Formula	Symmetry	System	Functional	Remark	top zone-centre optical mode [cm-1]	experimental value
Ge₂Hf₃N₈Si	Pm	-	PET-OMat-S (machine-learned potential)	without LO-TO splitting	911	-
BaFeO₆Sn₂	P4/mmm	-	MACE-MPA-0 (machine-learned potential)	without LO-TO splitting	832	-
CoMnNiPt	Pmmm	-	PET-OMat-S (machine-learned potential)	without LO-TO splitting	243	-
InN₂Sc	R3̄m	-	r2SCAN+rVV10	without LO-TO splitting	603	-
Li₈O₆Zr	R3̄	-	PET-OMat-S+D3(BJ) (machine-learned potential)	without LO-TO splitting	696	-
Ga5P2As2Sb	R3m	-	GFN1-xTB (tight binding)	without LO-TO splitting	334	-
ZnTe	F-43m	+0.8% biaxial strain in the (001) plane	PET-OMat-S (machine-learned potential)	without LO-TO splitting	164	unstrained ZnTe (zinc blende, F-43m): highest zone-centre phonon = 177 cm⁻¹ (single crystal, 300 K, off-resonance Raman)
Ge₂SSe	-	2D slab, +0.5% biaxial strain in its plane	DFT-PBEsol	without LO-TO splitting	313	-
BiPtY	F4̄3m	-	DFT (LDA)	without LO-TO splitting	169	-
cinnabar-type HgO	-	-0.75% biaxial strain in the (0001) plane	PBE+D3(BJ)	without LO-TO splitting	551	-
Al₃C₃Sc	P6₃/mmc	-	DFT (LDA)	without LO-TO splitting	801	-
α′-Ag₃In	-	at 10 GPa	CHGNet 0.3.0 (machine-learned potential)	without LO-TO splitting	174	-